First-principles data

At the PET-MAD-S 1.6 (machine-learned potential) level, W3VCN3 (space group P3m1) shows a lowest optical phonon frequency at Γ (imaginary shown as negative) of 76.07 cm^-1.
At the GGA-PBE level, AlSc3O6 (space group R3) (remark: doubtful: it includes the strain energy of another functional's geometry) shows a ΔH_f of -3.50 eV/atom.
According to GGA-PBE, TiHfPb2O6 (space group R3m) has a computed min. direct gap of 2.732 eV.
In the lab, unstrained NbN (P63/mmc) shows a volume of 10.55 Å³/atom (diffraction). According to LDA, delta′-NbN (space group P6_3/mmc) (under uniaxial strain of -1% in the [0001] direction) has a mean atomic volume of 10.1 Å³/atom.
At the GGA-PBE level, ZrAl2SrO6 (space group Imm2) shows a CBM effective mass of 1.25 m_0.
According to rev-vdW-DF2, Tl2SbCl (space group P-6m2) has a mean atomic volume of 30.8 Å³/atom.
Experimentally, AuSn4 (Aea2) has a formation enthalpy of -39.5 kJ/mol (solution calorimetry). At the GGA-PBEsol level, eta-AuSn4 (space group Ccce) shows a ΔH_f of -0.13 eV/atom.
At the GGA-PBE level, ordered Ga0.5In0.5N (space group P3m1) (remark: without LO-TO splitting) shows a highest optical phonon frequency at Γ of 619 cm^-1.